First-principles data

* LaNi4Sn (Cmmm): GGA-PBEsol volume per atom 15.5 Å³/atom
* I4 In2 Sr1 (C2/m, no. 12), at 4 gigapascals: r2SCAN+SOC volume per atom 34.8 Å³/atom
* ZnReO3 (R-3): GAM volume per atom 10.9 Å³/atom
* wurtzite BP (P63mc), +1% biaxial strain in the (10-10) plane: r2SCAN0 volume per atom 11.7 Å³/atom; vs measured: unstrained BP (F-43m): volume 11.68 Å³/atom (diffraction)
* Bi1 F6 K2 Rb1 (R3, no. 146), +1% biaxial strain parallel to (11-20): r²SCAN volume per atom 20.9 Å³/atom
* Co2 Ge2 Ni1 (R3m, no. 160), +0.8% [11-20] uniaxial strain: HSE volume per atom 11.7 Å³/atom
* rock-salt MgSe (Fm-3m): MS-PBEl volume per atom 20.8 Å³/atom
* Bi1 In2 Ni4 Sb1 Ti4 (I-4, no. 82), -1% biaxial strain parallel to (001): CHGNet 0.3.0 (machine-learned potential) volume per atom 17.7 Å³/atom